## BaMn2Sb2 in I4/mmm, -1.2% uniaxial strain along [110]
PBEsol results
remark: not the ground state
density of states within about 0.2 eV of the Fermi level: 0.883 states/eV per atom
spin polarisation near the Fermi level: -38.82 %
largest spin moment on one atom: 3.372 μB
energy relative to the unstrained cell: 0.499 meV/atom
uniaxial stress, positive in tension: -0.586 GPa
experiment: BaMn2Sb2 (I4/mmm): ordered moment = 3.83 μB (for Mn, at 6 K, by neutron diffraction, on a single crystal)

## CoNiGeSi in Pmmm, pressure: 9 GPa
PBEsol results
longest distance from Ge to its first shell of neighbours: 2.428 Å
change in volume: -4.083 %

## face-centered cubic aluminum
r2SCAN results
bulk modulus: 93 GPa
experiment: bulk modulus = 75 GPa (adiabatic)

## GaScBN$_3$ in P3m1
PBE results
hole mass (harmonic mean over directions): 0.696 m_e